DFT results

DD-RSH-CAM predicts that BiSeBr in #11 has a calculated band gap of 2.0 eV. Measurements on BiSeBr (Pnma) find an optical gap of 1.54 eV (light polarised E perpendicular to c).

PBEsol predicts that Sr4TiCoO8 in #65 (under 8 GPa pressure) has a magnetic moment of 0.1 μB per atom.

LMBJ predicts that InAlS2Se in Cmc21 (+1.5% biaxial strain in the (010) plane) has a hole mass (harmonic mean over directions) of 1.054 m_e.

MACE-MPA-0 (machine-learned potential) gives UAs2 in #129 a volume of 21 Å³ per atom. When it is measured, the volume is 21.15 Å³/atom (diffraction).

PBEsol gives Cs2NaNF6 in Fm-3m (at 6 GPa) an electron effective mass of 1.46 electron masses.

r2SCAN predicts that Sr2PbB3P3O15 in #5 (under uniaxial strain of +3% in the [100] direction, other dimensions fixed) has a calculated band gap of 5.4 eV.

PET-OMat-S (machine-learned potential) gives Sc2AuAl4Ge2 in #139 a lowest optical phonon at the zone centre (negative if imaginary) of 56.88 cm⁻¹.

PBEsol predicts that NdRu2CP in #63 has a calculated band gap of 0.0 eV.

r2SCAN gives Pt2CoAl3 in P4/mmm a density of states within about 0.2 eV of the Fermi level of 0.496 states/eV per atom.

PBEsol predicts that NbW5Mo in #42 ((001) plane strained biaxially by +0.75%) has a volume of 16 Å³ per atom.

HSE06+D3(BJ) predicts that Hf2Zr2Se7Te in #8 (+1% uniaxial deformation along [001]) has a calculated smallest direct gap of 0.384 eV.

rVV10 gives C17H10N5O8Te4 in #2 a bulk modulus of 16 GPa.

mBEEF predicts that Mn2S3 in #167 (under 1.5 GPa pressure) has a magnetic moment of 0.0 μB per atom.

PBEsol predicts that Sc4CSb2 in #139 (remark: without LO-TO splitting) has a highest zone-center phonon of 568 cm⁻¹.

HSE06 predicts that Na2LaReN4 in #82 has a calculated band gap of 2.8 eV.

PET-MAD-S 1.6 (machine-learned potential) predicts that Au4Sn2BiSb in #22 (remark: doubtful: it relaxed to a cell whose proportions differ from the given one's by over 8%) has a volume of 24 Å³ per atom.